Simulation summary

- BaCa3O4 (Cmmm): MACE-MPA-0 (machine-learned potential) volume 16 Å³/atom
- Sc2RuPd (#225): r²SCAN volume 17 Å³/atom
- InAl2N2P (#156): PET-OMAD-S (machine-learned potential) volume 15 Å³/atom
- Ti4PbSiC2 (#187): HSE06 volume 14 Å³/atom
- MnAu4Mg3 (#139): PBEsol volume 17 Å³/atom
- Y2ScGaN4 (#5): r²SCAN volume 13 Å³/atom
- Y4PdO7 (#12): PBEsol volume 13 Å³/atom
- TiBiO3 (#167): r²SCAN volume 12 Å³/atom
- Sr2CaMgCu4Sb4 (C2/m), +1% biaxial strain in the (001) plane: r²SCAN volume 24 Å³/atom
- Au5Ag (P-62m): LDA volume 17 Å³/atom
- TaAs2 (#12), -3% [010] uniaxial strain: PET-OMAD-S (machine-learned potential) volume 17 Å³/atom
- WMo6 (I4/mmm): EAM (force field) volume 16 Å³/atom
- C14H8N2Se3 (Pca21): PET-OMat-S+D3(BJ) (machine-learned potential) volume 12 Å³/atom [measured: volume = 12.67 Å³/atom (296 K, diffraction)]
- La6In2N (#225): r²SCAN volume 30 Å³/atom
- ZrTiO4 (#4): PET-OMAD-S (machine-learned potential) volume 10 Å³/atom
- TiTa2NbO8 (C222): PBEsol volume 12 Å³/atom